DFT results

Q: What does r2SCAN give for Ga4Al3N3Sb4 (space group R3m)?
A: The average volume per atom is 20.5 Å³/atom.

Q: What does PBEsol give for Cs2PbHgCl6 (space group Fm-3m)?
A: The reciprocal of the direction-averaged inverse hole effective mass is 0.448 mₑ.

Task: estimate the HSE06+D3(BJ) result for C2H6Zn (space group P2_1/c, monoclinic) (remark: doubtful).
Answer: reciprocal of the direction-averaged inverse hole effective mass 2.149 mₑ

Q: What does r2SCAN give for Mg2AuInS4 (space group Amm2, orthorhombic) (remark: doubtful: it includes the strain energy of another functional's geometry)?
A: The relative energy E_rel (reference: I-42m ordering) is 55.36 meV/atom.

Q: What does optB88-vdW give for HfZrTaSe6 (space group R3, rhombohedral)?
A: The DOS near E_F (about ±0.2 eV) is 0.464 states/eV per atom.

Task: estimate the optB88-vdW result for TiSn2NbSe8 (space group P3m1, trigonal).
Answer: DOS near E_F (about ±0.4 eV) 0.329 states/eV per atom

Task: estimate the HSE06+D3 result for N (space group C2/c) (at 2 GPa).
Answer: average volume per atom 16.6 Å³/atom

Task: estimate the r2SCANh result for La2MoO6 (space group I-42m, tetragonal) (at a pressure of 3 GPa).
Answer: calculated direct band gap 4.813 eV and median energy of optical transitions 9.228 eV
Experimentally, La2MoO6 (I-42m) at ambient pressure has a band gap of 3.65 eV (powder, absorption edge from reflection spectrum).

Task: estimate the PBEsol result for Mo3C2 (space group Cmcm, orthorhombic) (at the lattice parameters of Fe3C2).
Answer: compression modulus 1018 GPa

Q: What does HSE06 give for T-yttrium niobate?
A: The calculated band gap is 5.57 eV.
Experimentally, YNbO4 (C2/c) has a band gap of 4.1 eV.

Q: What does PET-OMat-S (machine-learned potential) give for AgAu8In3 (space group R3m, rhombohedral) (remark: without LO-TO splitting)?
A: The highest-frequency Γ mode without LO–TO splitting is 201 cm⁻¹.

Q: What does PET-OMat-S (machine-learned potential) give for Ti2Co4CuNi (space group P4/mmm, tetragonal) (at a pressure of 10 GPa)?
A: The average volume per atom is 11.1 Å³/atom.